Compound, Space group, Theory, Bulk modulus [GPa], experiment
MoWO4, R3m, rVV10, 108, -
NiCuP, F-43m, WC, 178, -
Ir5PdMo2, Amm2, PBEsol, 349, -
MoNb3S8, R3m, HSE06+D3(BJ), 67, -
Nb2SiP, P4mm, PET-OMat-S (machine-learned potential), 153, -
Zn5MgO6, P31m, PET-OMAD-S (machine-learned potential), 138, -
BaWO4, I41/amd, r2SCAN, 58, "BaWO4 (scheelite, I41/a): bulk modulus = 52 GPa (300 K, powder x-ray diffraction under pressure)"
Au2RbCs3P2, Pm, PBEsol, 20, -
VCuAg2Te4, P-42m, PET-OMAD-S (machine-learned potential), 20, -
AgRhMo6, Pm-3, PET-OMat-S (machine-learned potential), 223, -
W2SiGe, Pmmm, HSE06, 226, -
LuLaPS, R3m, PET-OMAD-S (machine-learned potential), 81, -